DFT results

trigonal Te by vdW-DF -> mean atomic volume 37.9 Å³ per atom [observed: volume 33.99 Å³/atom (diffraction)]
chalcopyrite AlAgTe2, +1.5% (001) biaxial strain by PBE+D3(BJ) -> mean atomic volume 30.8 Å³ per atom [observed: unstrained AlAgTe2 (I-42d): volume 29.31 Å³/atom (diffraction)]
Mo5ZrN6 in C2/m, +1.6% (001) biaxial strain by PBEsol -> mean atomic volume 10.4 Å³ per atom
tetragonal TiPbO3 in P4mm by LDA (remark: doubtful: it relaxed to a cell whose proportions differ from the given one's by over 8%) -> mean atomic volume 12.0 Å³ per atom [observed: volume 12.63 Å³/atom (diffraction)]
WP in P-6m2 by PBE -> mean atomic volume 14.8 Å³ per atom [observed: WP (Pnma): volume 14.39 Å³/atom (diffraction)]
GeHf3O8 in P2/m by optB88-vdW -> mean atomic volume 11.8 Å³ per atom
V2TiZrO8 in C222 by PET-OMat-S (machine-learned potential) -> mean atomic volume 12.3 Å³ per atom
In8CuAg3 in C222, -1.5% (001) biaxial strain by PET-MAD-S 1.6 (machine-learned potential) -> mean atomic volume 21.5 Å³ per atom
Na2SnCSbO7 in P21/m by PBEsol -> mean atomic volume 15.2 Å³ per atom
Ge2Si5C5 in P3m1, 0.5 GPa by r²SCAN+rVV10 -> mean atomic volume 12.4 Å³ per atom
ordered TiSi0.5Ge1.5 in C222 by MACE-MPA-0 (machine-learned potential) -> mean atomic volume 15.5 Å³ per atom
alpha-quartz SiO2 in P3_221 by rigid-ion Morse (force field) -> mean atomic volume 12.7 Å³ per atom [observed: volume 12.56 Å³/atom (298 K, diffraction)]
In2CuCoLi4 in R3m, -0.75% (11-20) biaxial strain by MACE-MPA-0 (machine-learned potential) -> mean atomic volume 15.4 Å³ per atom
zinc-blende Sn0.5Ge0.5 by PBE -> mean atomic volume 30.1 Å³ per atom
ZnHgCdTe3 in P3m1, uniaxial strain ε = +0.8% along [11-20] by PET-OMAD-S (machine-learned potential) -> mean atomic volume 32.3 Å³ per atom
CuCoZr2 in Pm, uniaxial strain ε = +0.75% along [001] by PBEsol -> mean atomic volume 16.4 Å³ per atom